Simulation summary

BiInSmLa3As3 (space group #129) by r2SCAN → cell volume per atom 30 Å^3/atom
Hg4Pd3Ni (space group #123) by r2SCAN → cell volume per atom 17 Å^3/atom
CrIn2FeO6 (space group #146) by HSE06 → cell volume per atom 11 Å^3/atom
HgIr2Se4 (space group Fd-3m) by r2SCAN → cell volume per atom 22 Å^3/atom
FeMg12O13 (space group #148) by r2SCAN+U → cell volume per atom 9 Å^3/atom
ZrBaSb (space group #129) by r2SCAN → cell volume per atom 34 Å^3/atom
Th3Si2 (space group #127) by r2SCAN → cell volume per atom 26 Å^3/atom; vs experiment: volume = 25.50 Å³/atom (diffraction)
VCrSnSb (space group P3m1) by r2SCAN → cell volume per atom 21 Å^3/atom